{"compound": "VSn₂Pt₂Te₁₀", "space_group": "P3̄m1", "method": "rev-vdW-DF2", "volume [Å³ per atom]": 28}
{"compound": "ScSb", "space_group": "P63/mmc", "method": "revTPSS", "volume [Å³ per atom]": 25, "expt.": "ScSb (Fm-3m): volume = 25.14 Å³/atom (diffraction)"}
{"compound": "D1a WNi₄", "method": "r²SCAN+rVV10", "volume [Å³ per atom]": 11, "expt.": "volume = 11.67 Å³/atom (diffraction)"}
{"compound": "C14H8Te2", "space_group": "P21/c", "method": "r²SCAN+D3(BJ)", "volume [Å³ per atom]": 13}
{"compound": "SrLa₂SnO₆", "space_group": "R3", "method": "DFT-PBEsol", "volume [Å³ per atom]": 16}
{"compound": "C₄H₈N₁₀O₈", "space_group": "P1̄", "system": "ε_biax = +1.5% in the (001) plane", "method": "PET-OMAD-S+D3(BJ) (machine-learned potential)", "volume [Å³ per atom]": 10, "expt.": "unstrained C4H8N10O8 (P-1): volume = 9.79 Å³/atom (296 K, diffraction)"}
{"compound": "BaNbS3", "space_group": "Pm-3m", "method": "r²SCAN+SOC", "volume [Å³ per atom]": 23}
{"compound": "Ga₃BAs₄", "space_group": "Cm", "method": "GFN1-xTB (tight binding)", "volume [Å³ per atom]": 21}
{"compound": "AuCu₄Ni₂", "space_group": "P1̄", "method": "DFT-HSE06", "volume [Å³ per atom]": 12}
{"compound": "Al₈P₇As", "space_group": "Fmm2", "method": "DFT-r2SCAN", "volume [Å³ per atom]": 21}
{"compound": "Zn₇CuO₈", "space_group": "P4/mmm", "method": "MACE-MPA-0 (machine-learned potential)", "volume [Å³ per atom]": 10}
{"compound": "Ta₂Nb₂Ru₅Co", "space_group": "Cm", "system": "ordered Cm structure with 60% unlike-atom pairs", "method": "DFT-PBEsol", "remark": "doubtful: it relaxed to a cell whose proportions differ from the given one's by over 8%", "volume [Å³ per atom]": 15}